Computed values

MgRuIr6 (space group P4/mmm) by r2SCAN → calculated band gap 0.00 eV
Li2LaPuF8 (space group I-4) by HSE06 → calculated band gap 3.71 eV
Bi6MgO4(PO4)4 (space group P-1) by HSE06 → calculated band gap 4.75 eV
Zn3Mn6O16 (space group P2_1) by HSE06 → calculated band gap 1.46 eV
AlSeCl7 (space group P1) by HSE06 → calculated band gap 4.11 eV
Rb3NiH5 (space group P4/mbm) by HSE06 → calculated band gap 3.68 eV
LiCdF3 (space group P6322) by HSE06 → calculated band gap 5.98 eV
Cd(NH3)2I2 (space group C2/m) by HSE06 → calculated band gap 3.88 eV
ZrSn3 (space group Cmcm) by r2SCAN → calculated band gap 0.00 eV
BaUO4 (space group Pbcm) by HSE06 → calculated band gap 4.04 eV
V2O5 (space group C2/m) by GW (G0W0 from r2SCAN) → calculated band gap 3.15 eV [measured: V2O5 (orthorhombic layered (Pmmn)): optical gap 2.38 eV (optical reflectance)]
orthorhombic-I HfO2 (space group Pbca) by HSE06 → calculated band gap 5.97 eV [measured: HfO2 (phase not stated): band gap 5.68 eV]